Computed values

HSE06 gives TlAgV2O6 [C2/c] a theoretical direct gap Eg^dir of 3.61 eV.
HSE06 predicts that GeH2Cl2 [#36] has a theoretical direct gap Eg^dir of 6.13 eV.
HSE06 gives CrVO2F [#9] a theoretical direct gap Eg^dir of 0.61 eV.
HSE06 gives NaAl(CO3)2 [R-3] a theoretical direct gap Eg^dir of 7.48 eV.
HSE06 gives Ag2BaTe2 [#62] a theoretical direct gap Eg^dir of 1.46 eV.
HSE06 predicts that Pb2CdF6 [#159] has a theoretical direct gap Eg^dir of 5.90 eV.
HSE06 predicts that InBr [Fm-3m] has a theoretical direct gap Eg^dir of 1.77 eV. In the lab, InBr (Cmcm) shows a smallest direct gap of 2.33 eV (2 K, polarised reflection).
r²SCANh predicts that CuAlPN3 [#4] has a theoretical direct gap Eg^dir of 3.47 eV, a density of 4.51 g/cc and an E_hull (compound itself excluded from the hull) of 43 meV atom⁻¹.